Calculations on TaTi2SnSe8 (P2/m) with r2SCAN+D3(BJ) yield a lattice constant a of 6.452 Å, a lattice constant b of 3.599 Å, a lattice constant c of 12.14 Å, a density of 6.049 g/cm³, a mean distance to the nearest neighbour of 2.583 Å and a β of the conventional cell of 90.38 °.
With DFT-r2SCAN, we obtain for HfNbTi2O8 (Pmmm) (external pressure of 8 GPa) a lattice constant a of 3.026 Å, a lattice constant b of 6.573 Å, a lattice constant c of 6.601 Å, a density of 6.262 g/cm³, a mean distance to the nearest neighbour of 1.969 Å and a shortest distance from Hf to its first shell of neighbours of 2.036 Å.
Calculations on FeCo2Sn3 (Cmmm) with DFT-PBEsol yield a lattice constant a of 5.253 Å, a lattice constant b of 8.964 Å, a lattice constant c of 4.232 Å, a density of 8.830 g/cm³, a mean distance to the nearest neighbour of 2.597 Å and a shortest distance from Fe to its first shell of neighbours of 2.597 Å.
With DFT-PBE, we obtain for CsO3Cl (Pmn21) (under biaxial strain of +3% in the (100) plane) a lattice constant a of 6.415 Å, a lattice constant b of 4.851 Å, a lattice constant c of 7.106 Å, a density of 3.249 g/cm³, a mean distance to the nearest neighbour of 1.865 Å and a shortest distance from Cl to its first shell of neighbours of 1.510 Å. In experiments on unstrained CsO3Cl (R3m), the density is 3.57 g/cm³.
Calculations on Cs2Rb2Cl3Br (P4mm) with DFT-PBE yield a lattice constant a of 5.874 Å, a lattice constant c of 8.329 Å, a density of 3.600 g/cm³, a mean distance to the nearest neighbour of 3.561 Å, a shortest distance from Cl to its first shell of neighbours of 3.522 Å and a longest distance from Cl to its first shell of neighbours of 4.331 Å.
With DFT-r2SCAN, we obtain for LuBa2Cu3O6 (P4/mmm) (-1.6% biaxial strain in the (001) plane) a lattice constant a of 3.762 Å, a lattice constant c of 12.10 Å, a density of 7.141 g/cm³, a mean distance to the nearest neighbour of 2.043 Å, a shortest distance from Ba to its first shell of neighbours of 2.721 Å and a longest distance from Ba to its first shell of neighbours of 2.954 Å. As measured, unstrained LuBa2Cu3O6 (P4/mmm) has a = 3.84, c = 11.841 Å (diffraction).
Calculations on CdZnSSe (P3m1) with DFT-PBEsol yield a lattice constant a of 4.009 Å, a lattice constant c of 6.716 Å, a density of 5.130 g/cm³, a mean distance to the nearest neighbour of 2.438 Å, a shortest distance from S to its first shell of neighbours of 2.406 Å and a longest distance from S to its first shell of neighbours of 2.503 Å.
Calculations on Y3AlN4 (P-43m) with DFT-PBE yield a lattice constant a of 5.059 Å, a density of 4.484 g/cm³ and a mean distance to the nearest neighbour of 2.094 Å.